Task: estimate the SevenNet-l3i5+D3(BJ) (machine-learned potential) result for hexagonal scandium bismuth aluminum oxide (Sc2BiAlO6) (No. 187).
Answer: elastic constant C11 188.1 GPa, elastic constant C12 191.0 GPa, elastic constant C13 89.80 GPa, elastic constant C33 201.8 GPa and elastic constant C44 47.97 GPa

Q: What does PBE give for orthorhombic indium gold oxide (InAuO) (No. 67)?
A: The density of states within about 0.4 eV of the Fermi energy is 0.131 states/eV per atom.

When Ta2O5 (Amm2) is measured, the band gap is 4.0 eV (powder, diffuse reflectance).
Q: What does HSE06 give for orthorhombic tantalum pentoxide (No. 65)?
A: The calculated smallest valence-to-conduction band gap at the same k-point is 4.165 eV.

Q: What does revPBE give for FeIr3 (Pm-3m) (remark: not the ground state)?
A: The density of states within about 0.2 eV of the Fermi energy is 1.192 states/eV per atom, the mean Fermi speed is 3.036 10⁵ m/s, the spin polarisation near the Fermi level is 34.09 % and the largest atomic spin magnetic moment is 2.829 μ_B.

Q: What does PBE give for orthorhombic intermetallic NiAg7 (No. 65)?
A: The density of states within about 0.2 eV of the Fermi energy is 0.380 states/eV per atom.

Q: What does MACE-MPA-0 (machine-learned potential) give for orthorhombic hafnium tin sulfide (HfSnS4) (No. 65) (under biaxial strain of -1.6% in the (001) plane)?
A: The volume is 22.6 Å³/atom.

Q: What does PW91 give for Pd6Si2Ge (P-62c)?
A: The calculated band gap is 0.00 eV.

Task: estimate the PW91 result for orthorhombic tantalum niobium nitride (TaNbN2) (No. 44) ((100) biaxial strain, ε_∥ = -3%, ε_⊥ = 0).
Answer: density of states within about 0.2 eV of the Fermi energy 0.076 states/eV per atom, energy relative to the unstrained structure 55.18 meV per atom and mean in-plane stress (negative in compression) -28.64 GPa

Q: What does PBE give for trigonal VWS2Se2 (No. 156)?
A: The density of states within about 0.2 eV of the Fermi energy is 0.249 states/eV per atom, the spin polarisation near the Fermi level is -42.48 % and the largest atomic spin magnetic moment is 1.000 μ_B.

Q: What does PET-MAD-S 1.6 (machine-learned potential) give for CdZnSeTe (Pmm2) (-2% biaxial strain in the (001) plane)?
A: The softest optical mode frequency at q = 0 (negative if unstable) is 48.36 cm⁻¹.

Task: estimate the r2SCAN result for orthorhombic gold tin antimonide (AuSn8Sb) (No. 21) (at 8 gigapascals).
Answer: unit-cell edge length a 6.257 Å, b 11.94 Å, cell length c 6.568 Å, ρ 8.586 g/cm³, ⟨d_NN⟩ 2.853 Å and minimum first-shell distance around Sb 3.011 Å

Q: What does PBE give for monoclinic titanium vanadium oxide (Ti3VO8) (No. 10)?
A: The density of states within about 0.4 eV of the Fermi energy is 0.242 states/eV per atom, the spin polarisation near the Fermi level is 92.93 % and the largest atomic spin magnetic moment is 0.957 μ_B.